ordered Ge₀.₅Si₀.₅O₂ (Cmmm), +1.5% shear strain between [001] and [010]; HSE06@PBE; theoretical smallest direct gap 4.627 eV
TbCoSn (Pnma); PBE; E_form -0.48 eV/atom
ordered InP₀.₂₅As₀.₇₅ (Pmm2); MACE-MPA-0+D3(BJ) (machine-learned potential); volume 27.9 A^3/atom
HgO₂ (Pa3̄); PBE+D3(BJ); electronic DOS in a window of about ±0.4 eV centered on the Fermi energy 0.260 states/eV per atom
ordered HgTe₀.₅S₀.₅ (R3̄m); revPBE (remark: doubtful); mean carrier speed at the Fermi energy 7.315 10⁵ m/s
TiWPS (P6̄m2); PBEsol; volume 15.3 A^3/atom
CrFeO₃ (R3̄); PBE; volume 10.0 A^3/atom
Zn₆MnO₈ (Fm3̄m); LDA; E_form -1.64 eV/atom
wurtzite AlSb (P6₃mc), +0.5% biaxial strain in the (11-20) plane; GLLB-SC; directionally averaged hole effective mass (harmonic mean) 0.248 m0; vs observed: unstrained AlSb (F-43m): hole mass = 0.39 m_e
Mg2HgSeTe2 (P3m1); PBEsol; density ρ 5.137 g cm⁻³; mean NN distance 2.712 Å; cell length a 4.470 Å; unit cell dimension c 10.90 Å; average nearest-neighbor distance at the 4-coordinate Mg site 2.729 Å
TaVO₅ (P2₁/m), -3% biaxial strain in the (010) plane; PBEsol (remark: doubtful); electron effective mass 3.81 m0
hexagonal Ni₂Si; r2SCAN; cell length a 3.872 Å; unit cell dimension c 4.923 Å; density ρ 7.559 g cm⁻³; mean NN distance 2.311 Å; vs observed: a = 3.836, c = 4.948 Å (diffraction), density = 7.88 g/cm³ (θ, hexagonal, X-ray)
Ti3Ta3Al2C4 (P3m1); WC (remark: doubtful: it includes the strain energy of another functional's geometry); E_form -0.78 eV/atom
TaTiSi4 (Amm2); AM05; electronic DOS in a window of about ±0.2 eV centered on the Fermi energy 0.437 states/eV per atom
rhombohedral KNbO₃; LDA; GH 61.29 GPa; Young's modulus (Voigt–Reuss–Hill average) 164.2 GPa; second-order elastic constant C11 279.2 GPa; second-order elastic constant C12 126.3 GPa; second-order elastic constant C13 111.8 GPa
ordered AlAs₀.₂Sb₀.₈ (Imm2); SevenNet-0+D3(BJ) (machine-learned potential); elastic-constant Debye temperature TD 238.5 K
HfTi3S7Se (P3m1), at 4.5 GPa; PBE+D3(BJ); cell length a 3.377 Å; unit cell dimension c 21.47 Å; density ρ 4.900 g cm⁻³; mean NN distance 2.429 Å; average nearest-neighbor distance at the 6-coordinate Ti site 2.420 Å
ordered MoS₁.₅Se₀.₅ (P2₁/m), +1.5% uniaxial strain along [010]; PBE+D3(BJ); cell length a 5.483 Å; lattice parameter b 3.227 Å; unit cell dimension c 12.26 Å; density ρ 5.621 g cm⁻³; mean NN distance 2.416 Å; shortest Se–X distance (X in the first shell) 2.517 Å
PtPdAuCd (P2/m), -1.5% biaxial strain in the (001) plane; PBEsol; cell length a 4.769 Å; lattice parameter b 2.845 Å; unit cell dimension c 4.947 Å; density ρ 15.93 g cm⁻³; mean NN distance 2.776 Å; shortest Au–X distance (X in the first shell) 2.776 Å
PbZrO₃ (Pnma); SevenNet-l3i5 (machine-learned potential); E_form -2.43 eV/atom
K₂SeO (P6₃mc); PBE0@PBE; theoretical electronic band gap 2.95 eV
Ge4SSe3 (Pm), -3% biaxial strain in the (001) plane; HSE06@PBE; theoretical smallest direct gap 0.994 eV
ReSTe (F-43m); AM05; bulk modulus B 77 GPa
CdCu₂O₃ (P3m1); SevenNet-l3i5 (machine-learned potential); GH 11.42 GPa; Young's modulus (Voigt–Reuss–Hill average) 33.12 GPa; second-order elastic constant C11 145.8 GPa; second-order elastic constant C12 115.0 GPa; second-order elastic constant C13 84.47 GPa; second-order elastic constant C33 141.3 GPa